TiRuAl6 (P4/mmm, no. 123) / rMS-RPBEl / volume 15.2 Å³/atom
InGaS2Se (Cm), +2.25% biaxial strain in the (001) plane / MACE-MPA-0 (machine-learned potential) / energy relative to the unstrained cell 4.379 meV/atom / mean in-plane stress, positive in tension 1.155 GPa
GaSb6P2As5 (R3m) / PBEsol / density of states within about 0.4 eV of the Fermi level 0.275 states/eV per atom
AlNbO4 (Cmmm, no. 65), +3% [100] uniaxial strain / SCAN / energy relative to the unstrained cell 15.92 meV/atom / uniaxial stress, positive in tension 16.84 GPa
Ca2Au2PSb (P3m1, no. 156) / PBEsol / lowest optical phonon at the zone centre (negative if imaginary) 54.53 cm⁻¹
Rb2PdAsP (P2_1/m, no. 11), -1.2% isotropic strain within the (001) plane / PBEsol / energy relative to the unstrained cell 0.787 meV/atom / mean in-plane stress, positive in tension -0.373 GPa
HfMnAu4 (P4/mmm, no. 123), pressurized to 16 GPa / r2SCAN+SOC / net moment 0.69 μB/atom
YAlO3 (R-3c, no. 167), +2.4% isotropic strain within the (0001) plane / r²SCAN / volume 10.5 Å³/atom; vs experiment: unstrained YAlO3 (P63/mmc): volume 12.34 Å³/atom (diffraction)
TiSiTa2C4 (P2/m, no. 10) / HSEsol / density of states within about 0.2 eV of the Fermi level 0.256 states/eV per atom
Nb2Pd3 (Immm, no. 71) / HSEsol+SOC / computed band gap 0.00 eV
ZnGa2STeSe2 (P1, no. 1) / MS-B86bl / mean electron mass 0.17 m_e
SrCa3S4 (R-3m, no. 166) / DD-RSH-CAM / computed smallest direct gap 4.971 eV
GeF3 (Fm-3m) / rSCAN (remark: doubtful: it includes the strain energy of another functional's geometry) / energy of formation -2.42 eV/atom
RuCd2 (P4/mmm), on the lattice of RuIn2 / r²SCAN / mean distance to the nearest neighbour 2.739 Å / mean distance from the Cd site to its 10 nearest neighbours 2.993 Å
Ca3As2P (P-62m, no. 189) / TM / computed band gap 0.00 eV
NaLi2YAs2 (P-3m1) / PBEsol (remark: without LO-TO splitting) / top optical phonon 414 cm-1
AgYSSe (R3m), on the lattice of NaYSSe / PBEsol / lowest optical phonon at the zone centre (negative if imaginary) -31.92 cm⁻¹
TaNiCu2 (P4/mmm) / HSE06 / density of states within about 0.2 eV of the Fermi level 0.517 states/eV per atom / mean Fermi velocity 4.284 10⁵ m/s
LiZrPdAl (F-43m, no. 216) / PBEsol (remark: doubtful) / mean electronic relative permittivity 21.51 / mean lattice thermal conductivity at 300 K 12.62 W/(m K) / mean lattice thermal conductivity at 300 K with a single isotope of each element 13.44 W/(m K) / long-wavelength refractive index (mean over directions) 4.638
Mg2HgPb (Fm-3m, no. 225) / PBEsol / bulk modulus 49 GPa
SrTi2Pt2 (I4/mmm, no. 139), at the lattice parameters of SrZr2Pt2 / vdW-DF-C09 / density of states within about 0.2 eV of the Fermi level 0.793 states/eV per atom
NaSrLaBr6 (P3, no. 143) / G0W0+BSE (remark: doubtful) / binding energy of the lowest direct exciton 0.952 eV / energy of the lowest bright exciton 5.686 eV / refractive index at 589 nm with excitons 1.936
MgMoSe4 (C2/c), +1.5% biaxial strain in the (010) plane / r2SCAN+rVV10 (remark: without LO-TO splitting) / top optical phonon 335 cm-1
cubic spinel CdIn2O4, -2.4% isotropic strain within the (111) plane / PBEsol (remark: without LO-TO splitting) / top optical phonon 605 cm-1